Calculated properties

Q: What does SevenNet-l3i5+D3(BJ) (machine-learned potential) give for Cd2AsBr (R3m)?
A: The volume per atom is 30.6 Å^3/atom.

Task: estimate the GFN1-xTB (tight binding) result for InAl3P4 (P3m1) (under biaxial strain of +3% in the (11-20) plane).
Answer: volume per atom 23.6 Å^3/atom

Task: estimate the DFT-LDA result for SnMoTe4 (P-6m2).
Answer: minimum optical phonon frequency ω_min at the Γ point (imaginary modes negative) 10.94 cm⁻¹

Q: What does GGA-PBE give for K2MnPI (Ima2) (+3% biaxial strain in the (100) plane) (remark: not the ground state; doubtful: the gap is so narrow that the bands may be inverted)?
A: The hole effective mass (harmonic mean over directions) is 2.351 m_0.

Task: estimate the PBE+U result for Sr3CoTa2O9 (C2).
Answer: calculated lowest unoccupied minus highest occupied band energy on the Brillouin-zone sampling grid (can exceed the band gap, 0 if smaller than 0.1 eV) 2.20 eV

Task: estimate the DFT-LDA result for SiSn (Cm).
Answer: volume per atom 26.2 Å^3/atom

Q: What does r²SCAN give for zinc-blende GaN (F-43m)?
A: The ΔE relative to the WZ phase is 8.54 meV/atom.

Q: What does GGA-PBE give for Cs2AgAlCl6 (Fm-3m)?
A: The minimum optical phonon frequency ω_min at the Γ point (imaginary modes negative) is 43.88 cm⁻¹.

Q: What does rev-vdW-DF2 give for Nb2SSeTe2 (P3m1)?
A: The volume per atom is 23.4 Å^3/atom.

Q: What does r²SCAN give for TlCoAsO4 (C2/c)?
A: The largest single-site spin moment (m_max) is 2.650 μB.

Q: What does HSE06@PBE give for Cd4HgTe5 (I-4)?
A: The calculated lowest direct bandgap is 1.135 eV.
In experiments on Cd4HgTe5 (alloy, F-43m), the band gap is 1.05 eV (300 K, optical transmission).

Task: estimate the PBE+D3(BJ) result for MoReS2Te2 (P3m1) (under biaxial strain of +1% in the (0001) plane).
Answer: unit cell dimension a 3.315 Å, c lattice constant 25.77 Å, density ρ 8.145 g/cc, avg. NN distance rNN 2.534 Å, distance from molybdenum to the closest atom in its first coordination shell 2.438 Å and longest Mo–X distance (X = first-shell neighbor) 2.693 Å

Task: estimate the rev-vdW-DF2 result for Cd2Bi2Se5 (P-3m1).
Answer: volume per atom 26.4 Å^3/atom

Q: What does rSCAN give for Tl2PbSe3 (C2/m)?
A: The mean density of states in a window of roughly ±0.4 eV centred on EF is 0.403 states/eV per atom.

Task: estimate the GGA-PBE result for TiSiO4 (R-3m).
Answer: E_f -2.86 eV per atom

Q: What does DFT-LDA give for PbVNAs (P3m1)?
A: The mean density of states in a window of roughly ±0.2 eV centred on EF is 0.562 states/eV per atom, the average band velocity magnitude at EF is 5.348 10⁵ m/s, the spin polarisation in the vicinity of the Fermi level is 20.19 % and the largest single-site spin moment (m_max) is 1.134 μB.

Q: What does GGA-PBE give for TiSiC2 (P3m1) (under uniaxial strain of -1% in the [0001] direction)?
A: The volume per atom is 11.9 Å^3/atom.

Q: What does PBEsol0 give for PbTiO3 (Pm-3m) (cell parameters taken from PbZrO3)?
A: The calculated lowest direct bandgap is 3.583 eV.

Task: estimate the rev-vdW-DF2 result for Ge2BiSb3Se8 (Cm).
Answer: mean density of states in a window of roughly ±0.4 eV centred on EF 0.349 states/eV per atom

Task: estimate the GGA-PBEsol result for Ag2BiO3 (Pc) (+1.12% shear deformation between [100] and [010]) (remark: doubtful: it relaxed to a cell whose proportions differ from the given one's by over 8%).
Answer: electron band mass 1.63 m_0

Task: estimate the MACE-MPA-0 (machine-learned potential) result for In3GaTe2Se2 (F222).
Answer: E_f -0.34 eV per atom

Task: estimate the PBE+U result for Sr2Mn2O5 (Pbam) (remark: not the ground state).
Answer: largest single-site spin moment (m_max) 3.809 μB
In experiments on it, the ordered moment is 3.44 μB (for Mn, at 20 K, by neutron diffraction, on a powder).

Task: estimate the GGA-PBE result for ScGaO3 (R3c) (cell parameters taken from InGaO3).
Answer: avg. NN distance rNN 2.003 Å and average distance from the Sc site to its 6 nearest neighbors 2.159 Å

Q: What does GFN1-xTB (tight binding) give for In5Al2P4As3 (R3m)?
A: The minimum optical phonon frequency ω_min at the Γ point (imaginary modes negative) is 14.88 cm⁻¹.